rhombohedral ZnCd4S2Te3 (R3m) by EV93 → hole conductivity effective mass (directional harmonic mean) 0.332 m0
tetragonal In2AlNAs2 (I-4m2), -0.5% biaxial strain parallel to (001) by PBEsol → average volume per atom 21.6 Å³/atom
Rh2Cu3Al3 (P-62m) by SevenNet-l3i5 (machine-learned potential) → formation enthalpy -0.49 eV/atom
hexagonal TaRu3 (P63/mmc) by PBEsol+DMFT → maximum dynamically screened moment of a d shell in the paramagnetic state 0.115 μ_B, largest equal-time local magnetic moment of any d shell 1.537 μ_B, quasiparticle mass enhancement 1.167
tetragonal Ru2Ni (I4/mmm) by MACE-MPA-0 (machine-learned potential) → lowest optical phonon frequency at Γ (imaginary shown as negative) 148.6 cm^-1
tetragonal GaAl2N3 (I4/mmm), -0.8% biaxial strain parallel to (001) by r2SCAN → average volume per atom 8.6 Å³/atom
LiNbO3-type MgTiO3, -1% biaxial strain parallel to (10-10) by LDA → average volume per atom 9.8 Å³/atom; vs expt.: unstrained MgTiO3 (R-3): volume 10.26 Å³/atom (diffraction)
rhombohedral Au2In3Sn (R3m) by r2SCAN → intrinsic resistivity at 300 K 11.7 μΩ cm
orthorhombic V3B4 (Immm) by r2SCAN → e-ph coupling constant 0.280, electron mean free path λ (300 K) 9.809 nm
tetragonal ScGaN2 (P4mm) by PBEsol → calculated minimum direct energy gap 0.342 eV
La2MnO2 (I4/mmm) by HSE06 (remark: not the ground state) → magnetic moment per atom 0.94 Bohr magnetons per atom
α-B6O by r2SCAN → average volume per atom 7.3 Å³/atom; vs expt.: volume 7.37 Å³/atom (diffraction)
tetragonal LaHfAs (P4/nmm) by PBEsol → average volume per atom 23.6 Å³/atom
tetragonal B2AsP (P-4m2) by MS2 → average volume per atom 12.5 Å³/atom
FeCuP (P4/nmm) by PBEsol → formation enthalpy -0.40 eV/atom
chalcostibite CuSbS2, ε_[100] = +2.4%, uniaxial by HSE06 → lowest optical phonon frequency at Γ (imaginary shown as negative) 35.53 cm^-1
Li2RuCl6 (R-3) by rVV10 → N(E) within ~0.2 eV of EF 0.635 states/eV per atom, near-EF spin polarization -99.99 %, arithmetic mean of the Voigt and Reuss shear moduli 11.63 GPa, isotropic Young's modulus in the Voigt–Reuss–Hill (VRH) scheme 29.67 GPa, second-order elastic constant C11 51.74 GPa, second-order elastic constant C12 16.37 GPa
tetragonal NaMnSb (P4/nmm), uniaxial [100] strain of -1.5%, laterally clamped by r2SCAN → magnetic moment per atom 0.00 Bohr magnetons per atom
hexagonal Ba2Zn2SiGe (P-6m2) by HSE06 → formation enthalpy -0.48 eV/atom
trigonal InGaTe2 (P3m1), +1.2% biaxial strain parallel to (0001) by HSEsol → calculated minimum direct energy gap 0.560 eV
Mg2SSe (P-4m2) by LDA → calculated minimum direct energy gap 2.606 eV
anatase-type SnO2 by HSE06 → calculated minimum direct energy gap 3.808 eV; vs expt.: SnO2 (P42/mnm): band gap 3.6 eV (bulk)
tetragonal Ta2MnFeRu4 (I4/mmm) by r2SCAN → VRH Poisson's ratio 0.295, longitudinal wave speed cL in a polycrystal 5.644 km s⁻¹, transverse sound velocity vt of the polycrystalline aggregate 3.045 km s⁻¹, elastic Debye temperature θD 413.9 K
NiPd5 (P-62m) by SevenNet-l3i5 (machine-learned potential) → arithmetic mean of the Voigt and Reuss shear moduli 44.13 GPa, isotropic Young's modulus in the Voigt–Reuss–Hill (VRH) scheme 122.0 GPa, second-order elastic constant C11 250.7 GPa, second-order elastic constant C12 162.7 GPa, second-order elastic constant C13 117.0 GPa, second-order elastic constant C33 265.7 GPa